DFT results

SbInNi2O6 [R3], +2% biaxial strain in the (0001) plane; SevenNet-l3i5 (machine-learned potential); volume: 11.7 Å3/atom
MoSSe, isolated sheet; DFT (PBE) (remark: doubtful); CBM depth below vacuum: 4.49 eV
monoclinic Co2SnPO7 [Cm]; PBE+U; calculated gap between occupied and unoccupied bands at the sampled k-points (may overestimate the band gap, reported as 0 below 0.1 eV): 0.00 eV
MnP-type PtGe [Pnma]; DFT (PBE); volume: 16.9 Å3/atom [measured: volume 16.08 Å³/atom (diffraction)]
monoclinic Ge2SiC [Cm], +3% uniaxial strain along [001]; DFT (PBEsol); volume: 16.2 Å3/atom
ZrNbN2 [Imma]; PET-MAD-S 1.6 (machine-learned potential); relative energy vs. P4/mmm ordering: -11.39 meV atom⁻¹
tetragonal TiNbCo4Al2 [P-4m2], -1% biaxial strain in the (001) plane; DFT (PBE); ΔE vs. the undeformed cell: 2.387 meV atom⁻¹; average in-plane stress (tensile positive): -2.837 GPa
Sr2AlVO6 [Fm-3m]; DFT (PBEsol); calculated smallest direct gap: 1.342 eV
Ca3MnO4 [C2/m], +1% biaxial strain in the (010) plane, other dimensions held; LDA+U; largest local spin magnetic moment μ_spin: 4.581 μ_B; ΔE vs. the undeformed cell: 2.535 meV atom⁻¹; average in-plane stress (tensile positive): 3.187 GPa
HfZrCN [P3m1], +2.4% uniaxial strain along [1-100]; r2SCAN meta-GGA; calculated E_gap: 0.00 eV
hexagonal HfZrN2 [P-6m2], -3.6% biaxial strain in the (0001) plane, other dimensions held; PET-MAD-S 1.6 (machine-learned potential); ΔE vs. the undeformed cell: 57.84 meV atom⁻¹; average in-plane stress (tensile positive): -24.55 GPa
trigonal MgCd2ZnS4 [P3m1]; SevenNet-0+D3(BJ) (machine-learned potential); Voigt–Reuss–Hill shear modulus: 18.40 GPa; Young's modulus E in the Hill approximation: 50.12 GPa; C11: 84.43 GPa; C12: 49.55 GPa; C13: 43.69 GPa; C33: 103.3 GPa
hexagonal close-packed nickel, -2.4% biaxial strain in the (11-20) plane, other dimensions held; DFT (PBEsol); density of states within about 0.2 eV of the Fermi energy: 1.907 states/eV per atom; mean Fermi velocity ⟨v_F⟩: 2.191 10⁵ m/s; spin polarization P close to the Fermi level: -82.43 %; largest local spin magnetic moment μ_spin: 0.608 μ_B; ΔE vs. the undeformed cell: 21.14 meV atom⁻¹; average in-plane stress (tensile positive): -14.09 GPa [measured: unstrained Ni (Fm-3m): ordered moment 0.62 μB (for Ni, neutron scattering)]
cubic SrTiO3 [Pm-3m]; r2SCAN+rVV10; conduction-band effective mass: 0.59 m0 [measured: electron mass 1.5 mₑ (a cyclotron mass, at a low temperature, by quantum oscillations, on electron-doped single crystals)]
orthorhombic TiW [Cmmm], -2% biaxial strain in the (001) plane; MACE-MPA-0 (machine-learned potential); ΔE vs. the undeformed cell: 14.22 meV atom⁻¹; average in-plane stress (tensile positive): -7.427 GPa
tetragonal CaMgF4 [P4/mmm]; DFT-LDA; volume: 11.1 Å3/atom